With PET-OMat-S (machine-learned potential), we obtain for MoVIr2 in P4/mmm an enthalpy of formation of -0.41 eV per atom. Calculations on SrAu2O2 in I41/amd with r²SCAN yield a calculated smallest valence-to-conduction band gap at the same k-point of 1.822 eV. With SOGGA, we obtain for Ca2PdAu in Fm-3m (remark: without LO-TO splitting) an ω_max(Γ) of 219 1/cm. With PBEsol, we obtain for Nb3Mn2Fe in P4/mmm a softest optical mode frequency at q = 0 (negative if unstable) of 90.09 1/cm. Calculations on MnAlF5 in Immm ((100) in-plane biaxial strain of +2.4%) with PBEsol yield a V/N of 12.6 Å³ per atom. Experimentally, unstrained MnAlF5 (Cmcm) has a volume of 12.03 Å³/atom (diffraction). With PET-OMAD-S (machine-learned potential), we obtain for BeHg4Se5 in I-4 (-1% biaxial strain in the (001) plane) a total energy per atom referenced to zero strain of 0.765 meV atom⁻¹ and a direction-averaged in-plane stress σip (positive for tension) of -0.488 GPa. With rVV10, we obtain for Mg3RhAl3Si2 in P-62m a near-Fermi-level density of states (DOS, window half-width ≈ 0.2 eV) of 0.375 states/eV per atom. With HSE06, we obtain for GeSn6C in P3m1 a near-Fermi-level density of states (DOS, window half-width ≈ 0.2 eV) of 0.222 states/eV per atom. Calculations on Ba2Zn3CdO6 in C2 with PBEsol yield an isotropic aggregate VS of 2.624 km/s and a θD from elastic constants of 364.8 K. With optB88-vdW, we obtain for cadmium cyanamide in I-42d a hole effective mass (harmonic mean over directions) of 1.780 mₑ. Calculations on indium arsenate in I41/a with SevenNet-l3i5 (machine-learned potential) yield a V/N of 11.4 Å³ per atom. With HSE06, we obtain for Rh2PtSn in P4/mmm a softest optical mode frequency at q = 0 (negative if unstable) of 120.9 1/cm. Calculations on Sr2NH in P-3m1 with RPA@r2SCAN yield an enthalpy of formation of -0.66 eV per atom. Calculations on Hg3Mg3S5Te in P3m1 with MACE-MPA-0 (machine-learned potential) yield a softest optical mode frequency at q = 0 (negative if unstable) of 15.08 1/cm. With PBEsol, we obtain for Cd2Y in Fd-3m a compression modulus of 69 GPa. Calculations on ZrRuSi2 in R-3m (same cell size and shape as ZrCoSi2) with SG4 yield a ρλ perpendicular to the c-axis of 11.27 10⁻¹⁶ Ω m² and a ρ0 × λ (∥ c) of 19.49 10⁻¹⁶ Ω m².